First-principles data

Compound  Symmetry  Case  expt.  Method  Remark  Result
Ga2AlN2P  Imm2, no. 44  neutral P-on-N antisite (PN), 30-atom cell, from the pure elements  -  r2SCAN  -  formation energy E_f 1.26 eV
Al7P5As2  R3m, no. 160  neutral O interstitial (O_i), 56-atom cell  -  LDA  -  theoretical max. energy gap near EF 1.126 eV; theoretical energy of the lowest unoccupied state relative to the highest occupied state 1.126 eV
Rb2CdSe2O6  R-3m  P substituting for O, 1 in 24  undoped Rb2CdSe2O6 (R-3m): band gap 4.75 eV (powder, UV-vis diffuse reflectance)  DD-r2SCANH  doubtful  theoretical max. energy gap near EF 3.513 eV
MgScZnIn(110)  F-43m, no. 216  7.2 Å film  -  PBEsol  -  N(E) within ~0.2 eV of EF 0.609 states/eV per atom